Calculated properties

PtTe (R-3m) | DFT (r2SCAN) | formation energy: -0.38 eV per atom
Zn₃P₂S₈ (P-4n2), structure relaxed at the r²SCAN level | G0W0@r2SCAN | calculated least direct gap: 4.13 eV [lab value: band gap = 3.12 eV (optical)]
Na₂Ti₂Sb₂O (I4/mmm) | B3LYP | lattice constant a: 4.242 Å | lattice constant c: 16.625 Å [lab value: a = 4.16, c = 16.558 Å (anti-K2NiF4 type, 150 K, powder neutron diffraction)]
GdAl₂ (Fd-3m) | revPBE+D3 | volume: 19.5 Å³ per atom